We ran MS0 on rhombohedral MgHg3S4 (R3m) (+1.6% biaxial strain in the (0001) plane) and found that its average volume per atom is 25.6 A^3/atom.
When tetragonal HfTi4MoSi4 (P4/m) (-1.2% uniaxial strain along [110]) is calculated with r²SCAN, the DOS within ~0.2 eV of EF is 0.443 states/eV per atom, the strain-induced change in total energy is 1.997 meV per atom and the axial stress under uniaxial loading (tensile positive) is -3.179 GPa.
As measured, Se (P3121) has a refractive index of 2.79 (trigonal, single crystal, at 1060 nm, in the basal plane, 296 K). When gray Se is calculated with LDA, the power reflection coefficient at 589 nm is 35.52 %, the real refractive index (589 nm) is 3.865, the 589 nm extinction coefficient is 0.554, the real refractive index (193 nm) is 2.358 and the 193 nm extinction coefficient is 1.274.
When monoclinic CrMn2Br6 (C2/m) is calculated with r2SCAN+rVV10, the density is 4.455 g/cm3, the mean nearest-neighbour (NN) spacing is 2.635 Å, the cell parameter a is 6.767 Å, the b lattice parameter is 3.761 Å, the unit cell dimension c is 18.80 Å and the lattice parameter β (conventional cell) is 92.05 degrees.
When Ga5AlP4Sb2 (P3m1) is calculated with PBEsol, the average volume per atom is 22.8 A^3/atom.
We ran r²SCAN on hexagonal VSi2 (+1% biaxial strain in the (11-20) plane) and found that its ε⊥ (normal to the (11-20) plane) is -0.330 %.
We ran r2SCAN-L on monoclinic CaMg5Se6 (C2/m) (+1.6% biaxial strain in the (100) plane) and found that its orientationally averaged effective hole mass (harmonic average) is 0.448 m_e, its strain-induced change in total energy is 4.159 meV per atom and its average in-plane normal stress (+ tensile, − compressive) is 2.019 GPa.
When Cd2CrAl3O8 (R-3m) (on the lattice of Zn2CrAl3O8) is calculated with PBEsol, the magnetization M is 0.21 μB per atom.
When monoclinic HgSb2SeSCl2 (Cm) (+1% biaxial strain in the (100) plane) is calculated with HSE06 (remark: doubtful: two programs disagree under PBEsol), the calculated E_gap is 1.80 eV.
We ran HSE06 on orthorhombic CsAlSe2 (Immm) (at 8 GPa) and found that its average volume per atom is 26.2 A^3/atom.
In the lab, HfGa2 (I41/amd) shows a volume of 17.36 Å³/atom (diffraction). We ran PBEsol on orthorhombic HfGa2 (Cmcm) and found that its average volume per atom is 17.4 A^3/atom.
We ran r²SCAN on orthorhombic MgZn4Se4Te (Imm2) (-1.2% biaxial strain in the (001) plane) (remark: doubtful) and found that its orientationally averaged effective hole mass (harmonic average) is 0.362 m_e.
We ran HSE06+D3 on C20F18 (C2) and found that its mean radius of the first coordination shell around the fluorine site is 1.338 Å.
When cubic La6C2SnSb (Fm-3m) is calculated with PBEsol, the Voigt-Reuss-Hill Poisson ratio ν_VRH is 0.243, the longitudinal sound velocity vl (polycrystalline) is 4.280 km/s, the transverse wave speed cT in a polycrystalline solid is 2.494 km/s and the Debye temperature derived from elastic moduli is 274.5 K.
When orthorhombic C2H6IN (Pbca) is calculated with PET-OMAD-S+D3(BJ) (machine-learned potential) (remark: doubtful: it relaxed to a cell whose proportions differ from the given one's by over 8%), the heat of formation is -0.11 eV/atom.
We ran r²SCAN on MgTiF6 (Fm-3m) (remark: doubtful) and found that its average electron effective mass is 6.21 m_e.
We ran MACE-MPA-0 (machine-learned potential) on Cr5Al2CN2 (R-3m) (remark: not the ground state; without LO-TO splitting) and found that its highest phonon wavenumber at q = 0 (without LO–TO splitting) is 529 cm^-1.
When trigonal SrLaZn2Si2 (P-3m1) (+2.25% biaxial strain in the (0001) plane, other dimensions held) is calculated with SG4, the DOS within ~0.2 eV of EF is 0.427 states/eV per atom, the strain-induced change in total energy is 12.00 meV per atom and the average in-plane normal stress (+ tensile, − compressive) is 3.781 GPa.
When trigonal Y2Pt3PdSn2 (P3m1) is calculated with HSE06, the average volume per atom is 20.1 A^3/atom.
When BaGe2 (P-3m1) is calculated with LDA (VWN)+SOC, the DOS within ~0.2 eV of EF is 0.142 states/eV per atom.
When C3BrN (P21/m) (at 8 GPa) is calculated with PBEsol+D3, the orientationally averaged effective hole mass (harmonic average) is 0.745 m_e.
We ran HSE06+D3(BJ) on orthorhombic CdSnO2 (Pmm2) and found that its calculated E_gap is 1.20 eV.
When orthorhombic ZrPd3Si5 (Imm2) is calculated with PBEsol, the average volume per atom is 16.8 A^3/atom.
We ran PBEsol on CaPbTi2O6 (P4mm) and found that its average volume per atom is 12.1 A^3/atom.
When Sr2TeSeV4O16 (C2/m) (+1.5% uniaxial strain along [100], other dimensions held) is calculated with r²SCAN, the average electron effective mass is 1.12 m_e.
In experiments on FeB4 (Pnnm), a = 4.579, b = 5.298, c = 2.999 Å (orthorhombic Pnnm, single crystal X-ray diffraction, on the paper's own axes). When FeB4 (Pnnm) is calculated with r²SCAN, the cell parameter a is 4.515 Å, the b lattice parameter is 5.254 Å, the unit cell dimension c is 3.001 Å, the density is 4.623 g/cm3, the mean nearest-neighbour (NN) spacing is 1.755 Å and the shortest B nearest-neighbour distance is 1.696 Å.
When trigonal MgCdS2 (P3m1) is calculated with PBEsol, the orientationally averaged effective hole mass (harmonic average) is 0.508 m_e.
We ran r²SCAN on tetragonal TiRh (P4/mmm) (+4.5% shear strain between [100] and [001]) and found that its DOS within ~0.2 eV of EF is 1.136 states/eV per atom, its ⟨vF⟩ is 3.635 10⁵ m/s, its strain-induced change in total energy is 4.268 meV per atom and its τ is 2.295 GPa.
When orthorhombic FeC4O4 (Ibam) (+1% uniaxial strain along [100]) is calculated with rev-vdW-DF2, the average volume per atom is 14.2 A^3/atom.
Experimentally, Fe0.5Ni0.5 (alloy, Fm-3m) has an ordered moment of 2.54 μB (single crystal, for Fe, 300 K, disordered, neutron scattering). We ran WC on FeNi (Pm-3m) and found that its DOS within ~0.2 eV of EF is 1.575 states/eV per atom, its ⟨vF⟩ is 2.630 10⁵ m/s, its spin polarization near the Fermi level is -78.64 % and its largest local spin magnetic moment μ_spin is 2.715 μB.
We ran r²SCAN on orthorhombic GaAl2PAs2 (Imm2) (-3% biaxial strain in the (100) plane, other dimensions held) and found that its calculated E_gap is 1.46 eV.
We ran PET-OMAD-S (machine-learned potential) on NiAs-type IrSn (+0.75% biaxial strain in the (11-20) plane) and found that its strain-induced change in total energy is 1.239 meV per atom and its average in-plane normal stress (+ tensile, − compressive) is 1.296 GPa.